Relaxed structures from a DFT study of interstitial Mo in Sb2S3 (Pnma)

They can include metastable forms and reference structures, such as a clean host or a free molecule. Learned potentials proposed many of the starting structures, and made any amorphous part.

A periodic cell (MoS36Sb24, charge +6), relaxed in r2SCAN+rVV10 with forces of up to 0.16 eV/Å left:
61
Lattice="0 0 -11.2231 0 -11.4668 0 -11.522 0 0" pbc="T T T"
Sb -5.736 -6.944 -10.498
Sb -9.515 -6.855 -10.405
Sb -1.962 -6.856 -10.392
S -9.618 -1.521 -10.116
S -1.916 -1.518 -10.125
S -5.783 -1.439 -10.024
S -5.738 -9.173 -9.415
S -9.686 -9.113 -9.391
S -1.786 -9.119 -9.367
Sb -0.004 -2.733 -9.03
Sb -7.758 -2.595 -8.751
Sb -3.767 -2.594 -8.773
S -7.664 -6.245 -8.7
S -3.813 -6.249 -8.687
S -11.502 -6.15 -8.669
Sb -11.499 -8.303 -7.516
S -7.746 -0.468 -7.392
S -3.799 -0.467 -7.405
Sb -3.837 -8.357 -7.255
Sb -7.627 -8.348 -7.263
S -0.013 -0.683 -7.333
S -9.581 -3.528 -6.577
S -1.946 -3.528 -6.584
S -5.734 -3.515 -6.439
S -9.479 -7.256 -5.87
S -1.963 -7.265 -5.867
S -5.737 -7.221 -5.94
Sb -5.799 -0.425 -5.695
Sb -9.707 -1.209 -5.587
Sb -1.899 -1.199 -5.621
Sb -3.392 -5.245 -5.258
Sb -8.135 -5.221 -5.229
Sb -0.007 -4.651 -4.71
S -7.53 -10.086 -4.646
S -3.969 -10.097 -4.623
S -0.005 -10.069 -4.514
Mo -5.752 -3.083 -4.246
S -0.007 -2.331 -3.847
S -7.641 -2.068 -3.674
S -3.893 -2.034 -3.648
Sb -5.751 -8.877 -3.386
S -5.713 -5.048 -3.252
Sb -1.856 -9.061 -3.149
Sb -9.701 -9.049 -3.125
S -9.589 -5.297 -3.094
S -1.944 -5.276 -3.107
S -9.539 -11.099 -1.711
S -1.954 -11.1 -1.705
S -5.751 -10.911 -1.703
Sb -9.533 -3.195 -1.565
Sb -1.973 -3.18 -1.545
S -11.509 -8.18 -1.243
S -7.712 -8.033 -0.929
S -3.767 -8.045 -0.916
Sb -5.756 -2.86 -0.937
S -11.515 -4.303 -0.374
S -7.643 -4.327 -0.257
S -3.854 -4.32 -0.236
Sb -11.51 -10.383 -0.047
Sb -7.64 -10.317 -0.005
Sb -3.879 -10.331 -0.004

A periodic cell (MoS72Sb48, charge +6), relaxed in r2SCAN+rVV10:
121
Lattice="0 11.4668 -11.2231 0 -11.4668 -11.2231 -11.522 0 -11.2231" pbc="T T T"
Sb -11.348 3.18 -29.898
S -11.443 -0.586 -29.844
Sb -9.641 -1.229 -28.176
S -11.521 1.396 -27.016
S -7.697 1.425 -27.003
S -7.575 -2.103 -26.106
Sb -9.634 2.552 -25.832
S -9.715 -5.239 -25.559
S -9.535 6.254 -25.506
S -9.615 0.544 -24.196
S -5.774 0.541 -24.185
Sb -9.552 -3.156 -23.983
S -11.507 -8.024 -23.443
S -7.69 3.472 -23.423
Sb -5.772 -2.814 -23.337
S -11.486 -4.289 -22.81
S -7.687 7.233 -22.784
S -7.679 -4.318 -22.738
Sb -11.481 1.175 -22.485
Sb -7.712 1.191 -22.487
Sb -3.849 1.189 -22.483
Sb -9.58 -6.867 -21.672
Sb -9.618 4.566 -21.735
Sb -5.778 4.583 -21.703
S -9.602 9.971 -21.481
S -9.642 -1.472 -21.359
S -1.891 -1.475 -21.365
S -5.764 -1.456 -21.206
S -9.635 2.325 -20.699
S -1.903 2.32 -20.715
S -5.763 2.345 -20.641
S -9.652 -9.092 -20.538
Sb -7.684 8.805 -20.389
S -7.657 -6.222 -19.926
S -3.901 -6.224 -19.922
Sb -7.78 -2.603 -19.91
Sb -3.748 -2.606 -19.916
S -7.691 5.226 -19.934
S -3.84 5.229 -19.942
S -7.762 10.953 -18.839
S -7.708 -0.5 -18.588
S -3.82 -0.506 -18.591
Sb -7.659 3.158 -18.514
Sb -3.866 3.159 -18.53
Sb -7.624 -8.236 -18.393
S -9.584 -3.4 -17.855
S -1.94 -3.408 -17.855
S -9.624 7.904 -17.87
S -5.766 -3.394 -17.848
S -5.76 8.192 -17.715
Sb -5.758 10.763 -17.369
S -9.571 -7.225 -17.169
S -1.982 -7.209 -17.165
S -5.762 4.216 -17.171
S -5.775 -7.113 -17.052
S -9.502 4.3 -17.085
S -2.012 4.297 -17.104
Sb -1.923 -1.156 -16.789
Sb -9.59 -1.149 -16.791
Sb -5.758 -1.114 -16.828
Sb -8.266 6.336 -16.398
Sb -3.26 6.328 -16.412
Sb -7.627 -4.56 -16.063
Sb -3.901 -4.561 -16.066
Sb -11.322 -4.615 -16.029
Sb -0.213 -4.622 -16.022
S -3.861 -10.041 -15.78
S -7.672 1.415 -15.774
S -3.855 1.405 -15.781
Mo -5.769 8.234 -15.426
S -7.693 -2.26 -15.107
S -3.835 -2.259 -15.112
S -0.005 -2.311 -15.134
S -3.971 9.374 -14.883
Sb -5.767 2.594 -14.666
Sb -5.777 -8.915 -14.56
Sb -1.927 -8.921 -14.59
Sb -9.638 2.467 -14.46
Sb -1.917 2.466 -14.485
S -5.763 -5.175 -14.3
S -2 -5.216 -14.281
S -1.819 6.237 -14.346
S -5.758 6.353 -14.335
S -1.936 -10.937 -12.982
S -9.613 0.45 -12.997
S -1.923 0.468 -12.985
S -5.761 0.559 -12.996
Sb -9.647 -3.124 -12.805
Sb -5.767 -3.098 -12.838
Sb -1.892 -3.123 -12.808
Sb -1.99 8.317 -12.759
S -3.855 -8.004 -12.21
S -7.746 3.442 -12.208
S -3.782 3.45 -12.181
S -0.042 3.462 -12.189
S -3.845 -4.23 -11.559
S -0.055 7.18 -11.587
S -3.861 7.151 -11.518
Sb -0.06 -10.304 -11.285
Sb -7.636 1.17 -11.299
Sb -3.898 1.165 -11.3
Sb -1.933 -6.905 -10.528
Sb -5.761 4.56 -10.449
Sb -1.947 4.603 -10.442
S -1.926 -1.491 -10.254
S -5.769 -1.436 -10.278
S -5.774 2.275 -9.518
S -1.878 2.386 -9.29
Sb -3.846 -2.647 -9.158
Sb -0.006 -2.623 -8.997
Sb 0.001 8.847 -8.997
S -0.006 -6.183 -8.73
S -0.006 5.303 -8.715
S -3.77 -0.503 -7.614
S -0.079 -0.588 -7.39
Sb -0.192 3.202 -7.431
Sb -3.916 3.229 -7.169
S -1.903 -3.551 -6.638
Sb -1.861 -1.223 -5.707
S -0.037 1.414 -4.579
S -0.001 -2.303 -3.91

A periodic cell (MoS72Sb48, charge -3, atomic moments summing to 0.8 μB), relaxed in r2SCAN+rVV10:
121
Lattice="0 11.4668 -11.2231 0 -11.4668 -11.2231 -11.522 0 -11.2231" pbc="T T T"
S -11.506 -0.551 -29.832
Sb -9.574 -1.166 -28.055
Sb -11.451 -4.603 -27.318
S -7.869 1.425 -27.189
S -11.492 -2.296 -26.322
S -7.664 -2.29 -26.322
Sb -9.636 2.46 -25.785
S -9.634 6.343 -25.554
S -9.586 -5.177 -25.537
S -5.846 0.389 -24.591
S -9.571 0.507 -24.264
Sb -9.619 -3.127 -24.044
Sb -5.773 -3.147 -23.966
S -7.666 3.577 -23.747
S -11.483 3.473 -23.389
Sb -3.94 0.235 -22.889
S -7.71 -4.261 -22.769
Sb -11.196 1.176 -22.483
Sb -6.877 1.558 -22.425
Sb -5.921 4.778 -22.171
Sb -9.682 -6.902 -21.723
Mo -4.373 2.655 -21.688
Sb -9.658 4.578 -21.664
S -5.812 -1.521 -21.357
S -1.882 -1.493 -21.369
S -9.641 -1.43 -21.401
S -9.612 10.065 -21.404
S -2.026 2.208 -20.891
S -9.711 -9.199 -20.837
S -9.452 2.328 -20.73
Sb -7.682 8.922 -20.186
Sb -7.759 -2.572 -20.088
Sb -3.833 -2.606 -20.087
S -3.923 4.844 -20.103
S -7.497 5.181 -20.074
Sb -11.474 8.889 -20.135
S -7.778 -6.269 -20.02
S -3.882 -6.19 -19.977
S -11.483 5.229 -19.948
S -5.569 1.819 -19.72
S -3.772 -0.575 -18.605
S -7.748 -0.531 -18.614
Sb -7.4 3.192 -18.579
S -7.7 10.929 -18.643
Sb -7.74 -8.288 -18.421
Sb -0.051 3.316 -18.357
Sb -11.478 3.184 -18.258
Sb -3.738 3.064 -18.238
S -1.91 -3.473 -17.856
S -5.788 -3.419 -17.897
S -9.665 -3.411 -17.84
S -9.568 7.995 -17.812
S -5.777 8.03 -17.845
S -5.848 -7.129 -17.253
S -9.626 -7.096 -17.188
S -1.968 -7.117 -17.234
S -5.593 4.308 -17.125
S -9.769 4.413 -17.019
S -1.769 4.498 -17.032
Sb -5.795 -1.159 -16.907
Sb -1.874 -1.196 -16.871
Sb -9.689 -1.103 -16.873
Sb -5.769 10.319 -16.898
Sb -3.806 -4.563 -16.089
Sb -7.733 -4.528 -16.068
Sb -7.666 6.92 -16.094
S -3.856 -9.931 -15.958
S -11.361 1.445 -15.963
Sb -3.848 6.936 -16.04
S -0.1 1.444 -15.874
S -7.591 1.47 -15.852
S -3.82 1.434 -15.76
S -3.859 -2.294 -15.119
S -7.683 -2.25 -15.108
S -3.862 9.235 -15.11
Sb -9.588 2.636 -14.764
Sb -5.717 -8.855 -14.608
Sb -2.08 -8.828 -14.469
Sb -5.763 2.541 -14.491
Sb -1.905 2.525 -14.487
S -5.803 -5.177 -14.355
S -1.934 -5.184 -14.343
S -5.746 6.3 -14.292
S -1.943 6.331 -14.29
S -1.902 -10.987 -13.248
S -9.569 0.558 -13.107
S -5.734 0.519 -13.008
S -1.873 0.548 -12.95
Sb -5.783 -3.123 -12.885
Sb -1.927 -3.129 -12.853
S -3.914 -7.942 -12.814
Sb -9.662 -3.058 -12.846
Sb -1.953 8.356 -12.756
S -0.075 -8.033 -12.38
S -7.666 3.462 -12.274
S -3.827 3.465 -12.217
S -3.838 -4.218 -11.591
S -0.018 -4.243 -11.586
S -7.761 -4.144 -11.614
S -0.003 7.236 -11.556
S -3.842 7.197 -11.523
Sb -0.009 -10.284 -11.401
Sb -7.708 1.169 -11.366
Sb -3.719 1.223 -11.187
Sb -2.024 -6.938 -10.556
Sb -5.821 4.547 -10.525
Sb -1.931 4.579 -10.428
S -5.774 -1.426 -10.199
S -1.953 -1.419 -10.185
S -5.792 2.317 -9.494
S -1.95 2.325 -9.442
Sb -3.857 -2.552 -8.961
Sb -0.023 -2.532 -8.933
S -0.044 -6.215 -8.793
S -3.878 -0.528 -7.432
S -0.028 -0.506 -7.414
Sb -3.853 3.216 -7.285
S -1.952 -3.399 -6.614
Sb -1.956 -1.135 -5.612
Sb -0.061 -4.511 -4.871
S -0.072 -2.209 -3.894

A periodic cell (MoS72Sb48, charge -3, atomic moments summing to 0.8 μB), relaxed in r2SCAN+rVV10:
121
Lattice="0 11.4668 -11.2231 0 -11.4668 -11.2231 -11.522 0 -11.2231" pbc="T T T"
S -11.507 -0.505 -29.83
Sb -11.462 3.187 -29.602
Sb -9.52 -1.133 -28.102
Sb -11.511 -4.535 -27.273
S -7.746 1.482 -27.041
S -7.75 -2.275 -26.215
Sb -9.618 2.54 -25.757
S -9.676 -5.221 -25.528
S -9.521 6.18 -25.468
S -9.619 0.493 -24.258
S -5.824 0.497 -24.238
Sb -9.581 -3.167 -24.093
Sb -5.781 -3.165 -24.008
S -11.359 -8.168 -23.631
S -7.768 3.414 -23.535
S -7.729 -4.272 -22.745
S -7.642 7.182 -22.734
Sb -7.73 1.174 -22.52
Sb -3.854 1.255 -22.446
Sb -9.477 -7.01 -21.883
Sb -9.769 4.522 -21.694
Sb -6.008 4.711 -21.676
S -1.929 -1.461 -21.358
S -9.564 -1.416 -21.41
S -9.639 10.016 -21.354
S -5.797 -1.441 -21.348
S -1.848 2.246 -20.868
S -9.7 2.235 -20.773
S -5.709 2.449 -20.689
S -9.742 -9.084 -20.604
Sb -7.624 8.966 -20.279
Sb -7.703 -2.57 -20.13
Sb -3.855 -2.539 -20.073
S -7.659 -6.3 -19.985
S -7.909 5.166 -19.999
S -3.825 -6.294 -19.935
S -4.926 6.113 -19.737
Mo -2.647 5.851 -19.114
S -7.761 -0.562 -18.591
S -3.875 -0.488 -18.609
Sb -3.694 3.439 -18.574
S -7.595 10.961 -18.606
Sb -7.655 -8.318 -18.403
Sb -7.736 3.107 -18.33
S -1.937 -3.393 -17.857
S -9.654 -3.515 -17.776
S -5.793 -3.442 -17.847
S -9.585 8.056 -17.831
S -5.775 8.128 -17.63
S -9.543 -7.159 -17.201
S -5.752 -7.169 -17.174
S -9.659 4.296 -17.159
S -5.899 4.282 -17.157
S -1.93 -7.156 -17.138
S -1.858 4.437 -17.139
Sb -5.801 -1.163 -16.869
Sb -1.929 -1.137 -16.873
Sb -9.695 -1.241 -16.849
Sb -5.67 10.454 -16.822
Sb -7.698 -4.579 -16.057
Sb -7.642 6.973 -16.095
Sb -3.858 -4.542 -16.012
S -7.618 1.415 -15.957
Sb -3.911 6.946 -15.987
S -3.89 1.436 -15.772
S -0.076 1.521 -15.832
S -3.838 -9.955 -15.723
S -7.721 -2.302 -15.087
S -0.004 -2.254 -15.09
S -3.849 -2.248 -15.106
S -3.863 9.189 -14.955
S -11.491 -2.379 -14.948
Sb -5.809 2.644 -14.787
Sb -5.753 -8.884 -14.386
Sb -1.949 -8.896 -14.416
Sb -9.655 2.427 -14.416
Sb -1.986 2.528 -14.441
S -5.744 -5.172 -14.298
S -1.924 -5.164 -14.314
S -5.839 6.261 -14.257
S -1.957 6.226 -14.221
S -9.475 0.323 -13.12
S -5.831 0.632 -13.06
S -1.942 -10.961 -12.966
S -1.982 0.477 -13.044
Sb -9.658 -3.215 -12.856
Sb -1.843 -3.051 -12.825
Sb -5.871 -3.043 -12.783
Sb -1.945 8.275 -12.772
S -3.913 -8.057 -12.397
S -0.101 3.381 -12.304
S -3.867 3.419 -12.244
S -7.717 3.511 -12.204
S -3.834 -4.267 -11.664
S -0.027 -4.269 -11.556
S -3.884 7.188 -11.499
S -0.003 7.184 -11.504
Sb -7.657 0.987 -11.352
Sb -0.078 1.106 -11.264
Sb -0.079 -10.305 -11.184
Sb -3.911 1.167 -11.224
S -6.12 -1.267 -10.527
Sb -1.997 4.507 -10.538
S -1.746 -1.411 -10.397
Sb -5.758 4.554 -10.435
Sb -1.981 -6.674 -10.254
S -1.966 2.236 -9.537
S -5.744 2.26 -9.499
Sb -3.65 -3.339 -9.279
Sb -0.029 -2.611 -9.178
Sb -0.002 8.912 -8.86
S -0.072 5.15 -8.726
S -0.236 -6.099 -8.534
S -0.087 -0.6 -7.431
S -3.853 -0.561 -7.346
Sb -3.843 3.157 -7.144
Sb -0.032 3.158 -7.12
S -1.873 -3.61 -6.444
Sb -2.008 -1.1 -5.794
Sb -0.045 -4.619 -4.755
S -0.032 1.428 -4.534

A periodic cell (MoS72Sb48, charge -3, atomic moments summing to 0.9 μB), relaxed in r2SCAN+rVV10:
121
Lattice="0 11.4668 -11.2231 0 -11.4668 -11.2231 -11.522 0 -11.2231" pbc="T T T"
Sb -9.683 -1.131 -27.941
S -7.706 1.518 -26.98
S -11.518 1.673 -26.989
S -7.723 -2.277 -26.329
Sb -9.561 2.734 -25.729
S -9.59 6.247 -25.462
S -9.757 -5.282 -25.376
Mo -11.512 -3.534 -24.677
S -5.789 0.498 -24.233
S -9.629 0.657 -24.239
Sb -5.841 -3.186 -23.85
Sb -9.216 -2.289 -23.644
S -7.671 3.431 -23.433
S -7.777 -4.255 -22.694
S -7.673 7.158 -22.696
Sb -7.644 1.103 -22.561
S -11.515 -4.48 -22.433
Sb -3.774 1.189 -22.355
Sb -9.639 -6.857 -21.699
Sb -5.716 4.567 -21.673
Sb -9.579 4.577 -21.639
S -9.718 -1.528 -21.266
S -5.806 -1.52 -21.344
S -1.951 -1.441 -21.332
S -9.595 10.024 -21.321
S -9.582 -9.202 -20.705
S -9.608 2.302 -20.67
S -5.726 2.291 -20.705
S -1.941 2.271 -20.702
Sb -7.62 -2.647 -19.991
Sb -3.818 -2.512 -20.005
Sb -7.719 8.957 -19.989
S -3.877 -6.298 -19.904
S -7.677 -6.243 -19.913
Sb -0.006 -2.508 -19.942
S -11.521 5.203 -19.888
S -7.644 5.167 -19.903
S -3.839 5.227 -19.913
S -7.752 -0.554 -18.593
S -3.962 -0.461 -18.612
S -0.014 -0.426 -18.563
S -7.565 11.018 -18.613
Sb -7.664 -8.275 -18.405
Sb -7.656 3.123 -18.399
Sb -3.869 3.194 -18.405
Sb -0.007 3.127 -18.279
S -5.801 -3.44 -17.855
S -5.738 8.035 -17.863
S -1.872 -3.347 -17.778
S -9.66 8.129 -17.805
S -9.563 -3.525 -17.692
S -1.954 -7.263 -17.174
S -9.598 -7.132 -17.164
S -9.567 4.201 -17.17
S -1.933 4.328 -17.155
S -5.753 -7.196 -17.133
S -5.779 4.284 -17.132
Sb -5.752 -1.183 -16.864
Sb -5.783 10.292 -16.868
Sb -9.664 -1.197 -16.842
Sb -1.853 -1.129 -16.714
Sb -7.654 -4.534 -15.987
Sb -3.875 6.939 -15.99
Sb 0 -4.847 -15.916
Sb -3.703 -4.62 -15.816
S -3.812 1.528 -15.759
Sb -7.822 6.837 -15.812
S -3.847 -10.046 -15.743
S -7.674 1.415 -15.742
S -3.813 -2.278 -15.09
S -7.629 -2.316 -14.977
S -3.903 9.152 -14.977
S 0 -1.625 -14.907
Sb -5.749 -8.914 -14.485
Sb -1.921 -8.927 -14.508
Sb -9.599 2.536 -14.507
Sb -5.772 2.558 -14.487
Sb -1.956 2.736 -14.502
S -1.754 -5.274 -14.153
S -5.649 -5.227 -14.203
S -5.89 6.239 -14.202
S -1.954 6.248 -14.243
S -1.91 -10.947 -12.968
S -9.624 0.516 -12.966
S -5.742 0.498 -13.022
S -1.894 0.654 -13.028
Sb -9.576 -3.188 -12.722
Sb -1.962 8.284 -12.725
Sb -5.682 -3.191 -12.629
Sb -2.294 -2.294 -12.424
S -3.829 -8.054 -12.218
S -0.001 -8.033 -12.192
S -7.694 3.418 -12.226
S -3.856 3.429 -12.219
S -0.001 3.515 -12.185
S -3.738 -4.259 -11.477
S -3.865 7.156 -11.479
S -0.013 7.19 -11.486
Sb -3.881 1.095 -11.354
Sb -0.004 -10.328 -11.217
Sb -0.002 1.249 -11.19
Sb -7.754 1.192 -11.134
Sb -1.873 -6.856 -10.487
Sb -5.792 4.559 -10.456
Sb -1.926 4.575 -10.41
S -5.721 -1.523 -10.122
S -1.803 -1.535 -10.042
S -5.8 2.283 -9.48
S -1.912 2.299 -9.448
Sb 0.001 -3.073 -9.121
Sb -3.917 -2.65 -8.768
S -0.002 -6.353 -8.68
S -3.772 -0.558 -7.369
S -0.001 -0.693 -7.312
Sb -3.866 3.125 -7.181
Sb 0.001 3.112 -7.22
S -1.966 -3.526 -6.468
Sb -1.863 -1.195 -5.623
Sb -0.006 -4.578 -4.756
S -0.002 1.432 -4.538
S -0.005 -2.314 -3.786

A periodic cell (MoS36Sb24, charge +5, atomic moments summing to 0.9 μB), relaxed in r2SCAN+rVV10 with forces of up to 0.12 eV/Å left:
61
Lattice="0 0 -11.2231 0 -11.4668 0 -11.522 0 0" pbc="T T T"
Sb -9.751 -6.916 -10.732
Sb -5.626 -6.947 -10.638
Sb -1.927 -6.793 -10.402
S -5.673 -1.42 -10.163
S -9.661 -1.397 -10.149
S -1.921 -1.427 -10.068
S -9.612 -9.124 -9.547
S -5.823 -9.123 -9.412
S -1.86 -9.055 -9.211
Sb -7.671 -2.515 -9.029
Sb -3.797 -2.654 -8.945
Sb 0.001 -2.614 -8.911
S -7.717 -6.221 -8.791
S -3.863 -6.166 -8.759
S -11.459 -6.148 -8.758
Sb -7.606 -8.406 -7.482
Sb -0.111 -8.257 -7.472
S -7.634 -0.567 -7.362
Sb -3.827 -8.218 -7.319
S -11.459 -0.655 -7.265
S -3.863 -0.733 -7.254
Mo -7.723 -5.305 -6.607
S -9.475 -3.615 -6.647
S -5.864 -3.705 -6.521
S -1.871 -3.621 -6.449
S -5.921 -7.07 -6.072
S -1.918 -7.223 -5.982
S -9.239 -6.868 -5.888
Sb -5.771 -1.292 -5.611
Sb -9.548 -1.244 -5.638
Sb -1.904 -1.295 -5.501
Sb -3.718 -4.672 -4.764
Sb -11.504 -4.624 -4.792
S -3.913 -10.014 -4.678
S -11.502 -9.998 -4.633
S -7.697 -10.003 -4.58
Sb -7.625 -4.642 -3.973
S -11.421 -2.37 -3.84
S -3.85 -2.397 -3.841
Sb -1.951 -8.888 -3.547
S -7.652 -2.296 -3.526
Sb -9.618 -8.941 -3.291
Sb -5.784 -8.939 -3.341
S -1.834 -5.252 -3.041
S -9.614 -5.274 -2.732
S -5.645 -5.302 -2.743
S -1.938 -10.932 -1.856
S -9.641 -10.954 -1.764
S -5.723 -10.961 -1.791
Sb -1.861 -3.156 -1.541
Sb -9.602 -3.054 -1.381
Sb -5.665 -3.058 -1.38
S -7.672 -8.044 -1.055
S -0.065 -8.009 -1.014
S -3.786 -8.013 -0.916
Sb -3.821 -10.397 -0.204
S -3.708 -4.295 -0.236
S -0.012 -4.27 -0.211
S -7.62 -4.162 -0.178
Sb -0.013 -10.324 -0.113
Sb -7.72 -10.272 -0.004

A periodic cell (MoS72Sb48, charge +5, atomic moments summing to 0.9 μB), relaxed in r2SCAN+rVV10:
121
Lattice="0 11.4668 -11.2231 0 -11.4668 -11.2231 -11.522 0 -11.2231" pbc="T T T"
S -11.374 -0.65 -29.788
Sb -11.461 3.133 -29.638
Sb -9.5 -1.288 -28.16
S -11.512 1.411 -27.053
S -7.696 1.395 -26.999
S -11.43 -2.345 -26.309
S -7.667 -2.292 -25.936
Sb -9.607 2.605 -25.874
S -9.557 6.246 -25.556
S -9.667 -5.283 -25.157
S -9.629 0.531 -24.259
S -5.736 0.492 -24.273
Sb -9.645 -3.089 -23.739
Sb -5.703 -3.098 -23.729
S -7.666 3.442 -23.504
S -11.467 7.175 -22.774
S -7.642 7.223 -22.804
Sb -3.811 1.073 -22.652
S -7.681 -4.191 -22.556
Sb -7.74 1.166 -22.572
Sb -11.472 -10.331 -22.546
Sb -5.605 4.55 -21.857
Sb -9.806 4.553 -21.911
Sb -9.578 -6.907 -21.702
S -9.586 10.05 -21.474
S -1.834 -1.435 -21.365
S -5.678 -1.458 -21.335
S -9.664 -1.424 -21.318
S -9.589 -9.213 -20.76
S -9.62 2.325 -20.797
S -5.811 2.361 -20.62
S -1.97 2.362 -20.532
Sb -7.643 8.912 -20.365
Sb -11.451 8.85 -20.237
Sb -3.762 -2.549 -20.078
Sb -7.677 -2.504 -20.016
S -11.488 5.275 -19.959
S -7.741 5.271 -20.015
S -3.823 5.305 -19.991
S -11.44 -6.273 -19.91
S -7.71 -6.288 -19.915
S -3.949 -6.286 -19.892
Sb -7.554 3.047 -18.804
Sb -3.685 3.206 -18.667
S -7.639 10.853 -18.663
S -3.726 -0.529 -18.565
S -7.656 -0.429 -18.586
Sb -7.687 -8.313 -18.393
S -9.601 -3.383 -17.866
S -5.731 -3.396 -17.869
S -9.476 7.831 -17.922
S -1.808 -3.516 -17.774
Mo -7.778 6.063 -17.756
S -5.885 7.756 -17.782
S -5.969 4.42 -17.336
S -1.98 -7.279 -17.232
S -1.855 4.245 -17.205
S -9.568 -7.196 -17.107
S -5.814 -7.189 -17.113
S -9.321 4.629 -17.048
Sb -5.686 -1.129 -16.859
Sb -5.822 10.123 -16.875
Sb -1.816 -1.225 -16.782
Sb -9.636 -1.133 -16.836
Sb -11.483 -4.578 -16.082
Sb -3.858 -4.573 -16.127
Sb -7.673 -4.54 -16.086
Sb -0.044 -4.587 -16.048
Sb -3.744 6.829 -16.018
S -3.883 1.499 -15.866
S -3.865 -10.058 -15.849
S -11.503 1.501 -15.808
S -7.696 1.532 -15.76
Sb -7.661 6.832 -15.154
S -11.508 -2.304 -15.101
S -7.668 -2.273 -15.097
S -3.804 -2.31 -15.125
S -3.902 9.078 -15.055
Sb -1.923 -8.876 -14.7
Sb -1.945 2.575 -14.69
Sb -5.779 -8.911 -14.595
Sb -5.78 2.572 -14.524
S -5.756 -5.215 -14.358
S -1.902 -5.248 -14.353
Sb -9.62 2.543 -14.419
S -1.854 6.223 -14.301
S -5.68 6.152 -13.931
S -1.961 -10.928 -13.077
S -1.918 0.54 -13.091
S -9.649 0.49 -12.999
S -5.711 0.534 -13.036
Sb -9.565 -3.165 -12.876
Sb -5.741 -3.166 -12.892
Sb -1.91 -3.216 -12.795
Sb -1.887 8.267 -12.766
S -7.683 3.401 -12.259
S -3.845 -8.017 -12.181
S -0.044 -8.034 -12.208
S -0.078 3.464 -12.227
S -3.783 3.473 -12.141
S -3.843 -4.311 -11.584
S -0.089 -4.294 -11.406
Sb -3.873 1.115 -11.39
Sb -0.004 1.124 -11.376
S -3.718 7.151 -11.419
Sb -7.66 1.206 -11.128
Sb -1.812 -6.862 -10.402
Sb -5.812 4.569 -10.444
Sb -2.086 4.619 -10.41
S -5.711 -1.398 -10.263
S -1.99 -1.432 -10.14
S -5.8 2.263 -9.519
S -1.869 2.352 -9.29
Sb -3.869 -2.605 -9.008
Sb -0.054 -2.526 -8.848
Sb -0.182 3.136 -7.531
S -3.957 -0.683 -7.312
S -0.106 -0.518 -7.316
Sb -3.942 3.103 -7.149
S -1.997 -3.538 -6.524
Sb -1.997 -1.241 -5.542

A periodic cell (MoS36Sb24, charge +5, atomic moments summing to 0.8 μB), relaxed in r2SCAN+rVV10 with forces of up to 0.15 eV/Å left:
61
Lattice="0 0 -11.2231 0 -11.4668 0 -11.522 0 0" pbc="T T T"
Sb -7.707 -10.241 -11.001
Sb -1.933 -6.79 -10.485
Sb -5.787 -6.951 -10.432
Sb -9.602 -6.947 -10.414
S -1.954 -1.652 -10.349
S -9.637 -1.601 -10.118
S -5.744 -1.623 -10.141
S -9.623 -9.215 -9.404
S -5.762 -9.22 -9.421
Sb -11.467 -3.068 -9.299
Sb -3.915 -3.092 -9.301
S -1.902 -8.997 -9.064
Mo -1.917 -11.259 -8.917
Sb -7.682 -2.732 -8.862
S -7.688 -6.26 -8.676
S -11.51 -6.194 -8.674
S -3.866 -6.205 -8.69
S -3.605 -0.29 -7.594
S -0.247 -0.329 -7.576
S -7.67 -0.563 -7.439
Sb -7.679 -8.253 -7.148
Sb -11.456 -8.186 -6.99
Sb -3.885 -8.196 -6.987
S -9.675 -3.408 -6.684
S -5.667 -3.432 -6.683
S -1.919 -3.468 -6.584
S -9.513 -7.115 -5.78
S -5.818 -7.122 -5.794
S -1.913 -7.112 -5.797
Sb -9.457 -1.183 -5.667
Sb -5.877 -1.209 -5.679
Sb -1.906 -1.274 -5.492
Sb -11.497 -4.563 -4.94
Sb -7.662 -4.599 -4.874
Sb -3.813 -4.58 -4.926
S -3.879 -9.995 -4.571
S -0.023 -9.979 -4.58
S -7.702 -10.091 -4.454
S -7.662 -2.122 -4.065
S -0.026 -2.276 -3.861
S -3.796 -2.3 -3.832
Sb -9.625 -8.933 -3.254
Sb -5.789 -8.934 -3.257
Sb -1.947 -8.902 -3.318
S -1.896 -5.226 -3.132
S -9.543 -5.085 -3.138
S -5.811 -5.116 -3.135
Sb -1.915 -3.089 -1.958
S -1.934 -11.018 -1.824
S -9.663 -11.001 -1.721
S -5.721 -10.995 -1.702
Sb -5.844 -3.161 -1.512
Sb -9.497 -3.144 -1.491
S -7.698 -8.079 -0.933
S -3.771 -8.035 -0.896
S -0.086 -8.046 -0.904
S -11.436 -4.314 -0.368
S -3.866 -4.308 -0.386
S -7.666 -4.365 -0.256
Sb -11.51 -10.367 -0.166
Sb -3.899 -10.351 -0.138
